First-principles data

Task: estimate the PBE result for ZrSnH4 in R-3m.
Answer: V/N 9.7 Å³ per atom

When Cu (Fm-3m) is measured, the volume is 11.81 Å³/atom (diffraction).
Task: estimate the GFN1-xTB (tight binding) result for Cu in Fm-3m.
Answer: V/N 14.0 Å³ per atom